Computed values

| Compound | Symmetry | System | experiment | Method | V/N [Å³ per atom] |
|---|---|---|---|---|---|
| rhombohedral Fe7O8 | R-3m | -3% uniaxial strain along [0001] | - | PET-OMat-S (machine-learned potential) | 10.8 |
| tetragonal InAg2N2I | I-4m2 | +1.5% biaxial strain in the (001) plane | - | SevenNet-0 (machine-learned potential) | 18.4 |
| cubic aluminium nitride | F-43m | -1% biaxial strain in the (111) plane | unstrained AlN (P63mc): volume 10.43 Å³/atom (diffraction) | PBE+D3(BJ)-ATM | 10.3 |
| trigonal AlGaNAs | P3m1 | +2% biaxial strain in the (0001) plane | - | DFT-PBE | 17.6 |
| anatase (titanium(IV) oxide) | - | - | volume 11.17 Å³/atom (diffraction) | DFT (LDA) | 11.1 |
| rhombohedral Nb2Zr2HfN5 | R3m | -1% uniaxial strain along [0001] | - | DFT-r2SCAN | 11.4 |
| tetragonal Sn2LaLiO6 | I-42m | - | - | DFT-PBE | 13.1 |
| rhombohedral Ti3ZrN4 | R-3m | +3% biaxial strain in the (0001) plane | - | GFN1-xTB (tight binding) | 9.8 |
| rhombohedral OsCr3Li2O8 | R3m | - | - | PBE+U | 10.9 |
| tetragonal strontium iron niobate | P4/mmm | - | - | DFT-PBEsol | 12.2 |
| orthorhombic AlGa2P2Sb | Imm2 | -1.5% biaxial strain in the (001) plane | - | DFT-PBEsol | 22.5 |
| cubic AgK2SbCl6 | - | - | - | PET-OMat-S (machine-learned potential) | 30.6 |
| orthorhombic VNb3CN3 | Pmm2 | - | - | DFT-r2SCAN | 10.4 |
| orthorhombic Co5RhW2 | Amm2 | +2% biaxial strain in the (100) plane | - | PET-OMat-S (machine-learned potential) | 12.4 |
| Cd5MgS5Se | P3m1 | at 0.5 GPa | - | DFT-PBE | 25.9 |
| cubic InAg | Pm-3m | - | - | DFT-r2SCAN | 20.7 |
| rhombohedral Ni3LaB4O12 | R32 | - | - | PBE+U | 10.5 |
| orthorhombic AlB2P3 | Cmcm | - | - | rev-vdW-DF2 | 17.6 |
| delafossite PdCoO2 | R-3m | -4.5% uniaxial strain along [1-100] | - | CHGNet 0.3.0 (machine-learned potential) | 10.6 |
| Pb2HfSnO6 | P4mm | +0.5% biaxial strain in the (001) plane | - | PET-OMAD-S (machine-learned potential) | 14.0 |
| tetragonal AgZr2 | I4/mmm | - | volume 21.08 Å³/atom (diffraction) | MEAM (force field) | 21.2 |
| orthorhombic Cd3MgS2Se2 | Amm2 | - | - | SevenNet-0 (machine-learned potential) | 27.3 |
| Ag2PtGa | F-43m | - | - | DFT-PBE | 16.5 |
| hexagonal ReMoW2S8 | P-6m2 | +1% biaxial strain in the (0001) plane | - | PBE+D3(BJ) | 17.5 |
| trigonal SnAl2CdO6 | P-3m1 | +0.75% biaxial strain in the (0001) plane | - | rev-vdW-DF2 | 11.7 |
| Hg2Mn4Se5Te | P3m1 | - | - | SevenNet-l3i5 (machine-learned potential) | 28.5 |
| IrO2 | P42/mnm | - | volume 10.68 Å³/atom (diffraction) | DFT (LDA) | 10.2 |
| hexagonal WMo2NbS8 | P-6m2 | - | - | vdW-DF-cx | 17.9 |
| rhombohedral Ru3Ta3Nb2 | R-3m | at 6 GPa | - | PET-OMat-S (machine-learned potential) | 16.5 |
| D019 trititanium aluminide | - | -0.5% uniaxial strain along [0001] | unstrained Ti3Al (P63/mmc): volume 16.72 Å³/atom (300 K, diffraction) | PET-OMAD-S (machine-learned potential) | 16.1 |
| trigonal Cd5ZnTe6 | P31m | +1% biaxial strain in the (0001) plane | - | WC | 33.1 |
| tetragonal cadmium diiodide | P42/nmc | - | CdI2 (P3m1): volume 35.47 Å³/atom (diffraction) | DFT (LDA) | 38.5 |